Ge3 N8 Si3 (C2, no. 5), neutral nitrogen vacancy defect (site 3 of 4), 28-site supercell
functional: HSE06@PBE
calculated widest gap near the Fermi level: 1.579 eV
calculated gap between filled and empty levels: 0.897 eV
largest spin moment on one atom: 0.191 μB

Bi4 Ge1 Te7 (P-3m1, no. 164), neutral antisite germanium on the bismuth sublattice (site 2 of 2), 36-site supercell
functional: rev-vdW-DF2
calculated widest gap near the Fermi level: 0.341 eV
calculated gap between filled and empty levels: 0.000 eV
experimental value: undoped Bi4 Ge1 Te7 (P-3m1): band gap = 0.21 eV (electrical resistivity)

SnSiO4 (C2221), F substituting for O (site 1 of 2), 1 in 16
functional: DFT-HSE06
remark: doubtful
calculated widest gap near the Fermi level: 1.855 eV

Sb2SSeI2 (P21/m), Pb substituting for Sb (5-fold site), 12.5% Pb
functional: PBE+D3(BJ)
calculated widest gap near the Fermi level: 1.286 eV
calculated gap between filled and empty levels: 0.000 eV

Ge2 Sb4 Se3 Te5 (Pm, no. 6)
functional: r²SCAN+rVV10
calculated widest gap near the Fermi level: 0.209 eV
calculated gap between filled and empty levels: 0.209 eV

Ga1 In1 S3 (R32, no. 155), aluminum-for-gallium substitution, 1 out of 6
functional: PBE0@PBE
calculated widest gap near the Fermi level: 1.998 eV
experimental value: undoped Ga1 In1 S3 (P61): band gap = 2.73 eV (imaging spectroscopic ellipsometry)

O6 Pb2 Sn1 Ti1 (I4mm, no. 107)
functional: DFT-PBE
calculated widest gap near the Fermi level: 2.427 eV
calculated gap between filled and empty levels: 2.427 eV

Al2 As3 In1 (P3m1, no. 156)
functional: PBE+D4
calculated widest gap near the Fermi level: 0.835 eV
calculated gap between filled and empty levels: 0.835 eV

Pb8 Se1 Te7 (C2/m, no. 12)
functional: DFT-PBEsol
calculated widest gap near the Fermi level: 0.657 eV
calculated gap between filled and empty levels: 0.657 eV

N4 Si2 Sn1 (P21/m, no. 11), boron-for-silicon substitution (site 2 of 2), 1 out of 8
functional: SCAN
calculated widest gap near the Fermi level: 2.237 eV
calculated gap between filled and empty levels: 0.000 eV

Cl6 Cs2 Ge1 (Fm-3m, no. 225), neutral germanium vacancy defect, 36-site supercell
functional: DFT-HSE06
calculated widest gap near the Fermi level: 2.200 eV
calculated gap between filled and empty levels: 2.200 eV

S2 Se2 Si1 Sn1 (Pm, no. 6), neutral sulfur vacancy defect (next to 2 Si and 1 Sn), 24-site supercell
functional: LAK
calculated widest gap near the Fermi level: 0.807 eV
calculated gap between filled and empty levels: 0.807 eV

Hf1 O4 Zr1 (P21/m, no. 11), nitrogen-for-oxygen substitution (site 4 of 4), with 12.5% nitrogen
functional: PBE0@PBE
calculated widest gap near the Fermi level: 2.802 eV
calculated gap between filled and empty levels: 2.448 eV
net spin moment of the cell: 1 μB
largest spin moment on one atom: 0.220 μB

sphalerite-type CdSe
functional: HSE06@PBE
calculated widest gap near the Fermi level: 1.256 eV
calculated gap between filled and empty levels: 1.256 eV
experimental value: band gap = 1.7 eV (sphalerite, 300 K, direct)

In2Ga4PAs5 (Pm)
functional: DFT-HSE06
calculated widest gap near the Fermi level: 0.700 eV
calculated gap between filled and empty levels: 0.700 eV

C2 Si1 Sn1 (P3m1, no. 156), neutral silicon vacancy defect, 36-site supercell
functional: PBE+D3
calculated widest gap near the Fermi level: 1.858 eV
calculated gap between filled and empty levels: 0.000 eV

As5 Ga6 P1 (P3m1, no. 156), silicon-for-arsenic substitution (site 1 of 5), with 5% silicon
functional: DFT-HSE06
calculated widest gap near the Fermi level: 1.236 eV
calculated gap between filled and empty levels: 0.000 eV

As2 Ga3 P1 (P3m1, no. 156), germanium-for-phosphorus substitution (site 1 of 2), 1 out of 6
functional: PBEsol+D3(BJ)
calculated widest gap near the Fermi level: 0.613 eV
calculated gap between filled and empty levels: 0.000 eV

Ge1 Si1 (C2/m, no. 12), antimony-for-germanium substitution (site 3 of 3), with 16.7% antimony
functional: DFT-PBEsol
calculated widest gap near the Fermi level: 0.432 eV
calculated gap between filled and empty levels: 0.000 eV
experimental value: Si0.5Ge0.5 (alloy, amorphous): optical gap = 1.43 eV (film, hydrogenated a-Si,Ge:H, about 50 at.% Ge, magnetron sputtered, Tauc plot)

Al1 Ga1 N2 (P3m1, no. 156), neutral aluminum vacancy defect (site 2 of 2), 32-site supercell
functional: RPBE
calculated widest gap near the Fermi level: 1.517 eV
calculated gap between filled and empty levels: 0.140 eV

Hg3 Mg1 S6 Zn2 (P3m1, no. 156), neutral interstitial sulfur, 36-site supercell
functional: HSE06@PBE
calculated widest gap near the Fermi level: 1.255 eV
calculated gap between filled and empty levels: 1.255 eV

N3 Sc2 Y1 (I4/mmm, no. 139)
functional: DFT-HSE06
calculated widest gap near the Fermi level: 0.985 eV
calculated gap between filled and empty levels: 0.985 eV

In4Al3P5As2 (Cm)
functional: DFT-r2SCAN
calculated widest gap near the Fermi level: 1.409 eV
calculated gap between filled and empty levels: 1.409 eV

Mg4ZnO5 (C2/m), Li substituting for Mg (site 1 of 2), 12.5% Li
functional: DFT-PBEsol
remark: doubtful: the moment doesn't fit the electron count, so bands are partly filled on this k-mesh
calculated widest gap near the Fermi level: 3.703 eV
calculated gap between filled and empty levels: 0.000 eV

Mg4SnSiO8 (F-43m), P substituting for O (next to 1 Si), 12.5% P
functional: DFT-HSE06
remark: doubtful
calculated widest gap near the Fermi level: 0.389 eV

4H-ZnS
functional: DFT (LDA)
calculated widest gap near the Fermi level: 2.163 eV
calculated gap between filled and empty levels: 2.163 eV
experimental value: band gap = 3.85 eV (4H)

SiO2 (C2), Sb substituting for Si (site 3 of 3), 1 in 8
functional: r²SCAN0
remark: doubtful
calculated widest gap near the Fermi level: 3.173 eV
experimental value: undoped SiO2 (amorphous, fused silica): band gap = 9.0 eV (298 K)

Ga4AlPAs4 (Cm), neutral P-on-As antisite (site 4 of 4), 30-atom cell
functional: HSE06@PBE
calculated widest gap near the Fermi level: 1.673 eV
calculated gap between filled and empty levels: 1.673 eV

S3 Se1 Sn2 (P3m1, no. 156), phosphorus-for-sulfur substitution (site 3 of 3), 1 out of 12
functional: r²SCANh
remark: doubtful
calculated widest gap near the Fermi level: 0.679 eV
net spin moment of the cell: 1 μB
largest spin moment on one atom: 0.122 μB

Ga1 N8 Sc4 Y3 (Pmmm, no. 47), neutral scandium vacancy defect, 32-site supercell
functional: DFT-r2SCAN
calculated widest gap near the Fermi level: 0.955 eV
calculated gap between filled and empty levels: 0.000 eV

Al4 Bi2 O9 (Pbam, no. 55), neutral aluminum vacancy defect (6-fold site), 30-site supercell
functional: DFT-PBE
remark: doubtful: the moment doesn't fit the electron count, so bands are partly filled on this k-mesh
calculated widest gap near the Fermi level: 2.466 eV
calculated gap between filled and empty levels: 0.000 eV

Mo1 O6 W1 (P4/nmm, no. 129), neutral oxygen vacancy defect (next to 1 W), 32-site supercell
functional: HSEsol
remark: doubtful: the moment doesn't fit the electron count, so bands are partly filled on this k-mesh
calculated widest gap near the Fermi level: 1.163 eV
calculated gap between filled and empty levels: 0.000 eV
net spin moment of the cell: 1 μB
largest spin moment on one atom: 0.203 μB